Al3PSb2 (#156) by DFT-PBEsol → formation enthalpy -0.19 eV/atom
Al2PSb (#115), under 1 GPa by SCAN → volume 24.1 A^3/atom
zinc-blende InP (F-43m) by GFN1-xTB (tight binding) → volume 26.7 A^3/atom; vs experiment: volume 25.27 Å³/atom (diffraction)
GaBP2 (#115) by PBE0 → computed electronic band gap 1.80 eV
Cu4IBr3 (#215) by DFT-PBEsol → electron band mass 0.13 m_0
LiHF2 (lithium hydrogen fluoride) (#166) by DFT-PBEsol → volume 8.4 A^3/atom
NaRhO2 (#166) by DFT-PBE → density of states N(E) averaged over approximately EF ± 0.2 eV 0.160 states/eV per atom, mean magnitude of the group velocity on the Fermi surface 1.478 10⁵ m/s
WMoAgAl5 (#123) by EAM (force field) → lowest zone-center optical phonon frequency (negative if imaginary) 66.75 cm-1
TiCu2Al (P4mm) by PET-OMAD-S (machine-learned potential) → elastic tensor component C44 96.54 GPa, Hill-averaged Poisson ratio 0.371, polycrystalline longitudinal elastic wave velocity vl 5.293 km/s, aggregate shear-wave velocity VS 2.399 km/s, θD^el 339.0 K
ScAuGe (#216) by PET-OMAD-S (machine-learned potential) → K0 109 GPa
delafossite copper(I) gallium oxide (#166), (0001) plane strained biaxially by +1.2% by DFT-PBEsol → strain energy per atom 2.447 meV atom⁻¹, average in-plane stress (tensile positive) 3.238 GPa
WGeSi (#107) by PET-OMAD-S (machine-learned potential) (remark: without LO-TO splitting) → top zone-centre optical mode 357 cm-1
rutile tin(IV) oxide by PET-MAD-S 1.6 (machine-learned potential) (remark: without LO-TO splitting) → top zone-centre optical mode 759 cm-1; vs experiment: highest zone-centre phonon 782 cm⁻¹ (rutile, single crystal, B2g)
rutile magnesium difluoride (#136), -1% [001] uniaxial strain by DFT-PBEsol → harmonic mean of the directional hole effective masses 2.936 m_0, strain energy per atom 0.787 meV atom⁻¹, uniaxial stress (tension positive) -1.645 GPa
BaGaGeH (#156) by MS2 → computed electronic band gap 0.33 eV
IrO2 (P42/mnm), at 3 GPa by DFT-PBEsol → volume 10.4 A^3/atom; vs experiment: IrO2 (P42/mnm) at ambient pressure: volume 10.68 Å³/atom (diffraction)
NbC (columbium carbide) (#194) by DFT-PBEsol → volume 11.0 A^3/atom; vs experiment: NbC (Fm-3m): volume 11.16 Å³/atom (diffraction)
HfTiN2 (#123) by PET-OMAD-S (machine-learned potential) → aggregate shear-wave velocity VS 3.962 km/s, θD^el 599.6 K
HT-lithium cobalt dioxide by GLLB-SC → computed electronic band gap 2.54 eV
NiCuIn (#107) by BLYP → formation enthalpy 0.07 eV/atom
A15 V3Si (Pm-3n) by DFT (r2SCAN) → density of states N(E) averaged over approximately EF ± 0.2 eV 1.412 states/eV per atom
CaC6 (#221) by DFT-PBEsol → volume 8.6 A^3/atom
Ga2PSb (#156) by DFT-PBEsol → θD^el 308.5 K
ScAl2N3 (#119) by DFT-PBE → computed Eg (direct) 2.461 eV